DFT results

[PBEsol] ordered Mg0.5Zn0.5O in R3m, no. 160: calculated lowest direct band-gap energy E_dir = 1.398 eV [expt.: Mg0.5Zn0.5O (alloy, P63mc): band gap 4.5 eV (film)]
[PBE] zincblende BP, (110) facet, film thickness 16.1 Å: calculated lowest direct band-gap energy E_dir = 1.444 eV [expt.: BP (F-43m): smallest direct gap 4.25 eV (film, photo- and electroreflectance)]